Computed values

MnO (R-3m), ε_[11-20] = -2%, uniaxial; PET-OMat-S (machine-learned potential); volume: 11.4 Å³/atom; vs measured: unstrained MnO (Fm-3m): volume = 10.99 Å³/atom (diffraction)
AuNi5Zn6 (Pmmm), ε_[100] = -0.5%, uniaxial; PBEsol; volume: 12.1 Å³/atom
monoclinic MgO4W, -1% biaxial strain parallel to (010); MACE-MPA-0+D3(BJ) (machine-learned potential); volume: 11.1 Å³/atom; vs measured: unstrained MgO4W (P2/c): volume = 10.98 Å³/atom (diffraction)
cubic CsF3Pb; r2SCAN+D3(BJ); volume: 22.3 Å³/atom; vs measured: volume = 22.12 Å³/atom (diffraction)
Ni (Fm-3m), +0.75% biaxial strain parallel to (111); PBEsol; volume: 10.5 Å³/atom; vs measured: unstrained Ni (Fm-3m): volume = 10.94 Å³/atom (293 K, diffraction)
Cu2O6SiSn (R3); PBEsol; volume: 10.1 Å³/atom
MoO6W (Amm2), under an applied pressure of 4.5 GPa; PBE; volume: 14.0 Å³/atom
Ir2CoNi5Si8 (Pm), +1.5% biaxial strain in the (001) plane; PET-OMat-S (machine-learned potential); volume: 13.0 Å³/atom
21R-CSi, -1.6% biaxial strain parallel to (0001); Vashishta (force field); volume: 10.1 Å³/atom; vs measured: unstrained CSi (P3m1): volume = 10.35 Å³/atom (diffraction)
B2 NiAl (Pm-3m), +1.5% biaxial strain in the (001) plane; revPBE; volume: 12.5 Å³/atom; vs measured: unstrained NiAl (Pm-3m): volume = 11.96 Å³/atom (diffraction)
InS3Sc (P6_3/mmc); PBE; volume: 23.5 Å³/atom
HfNTi (Pmn2_1); PET-OMat-S (machine-learned potential); volume: 14.0 Å³/atom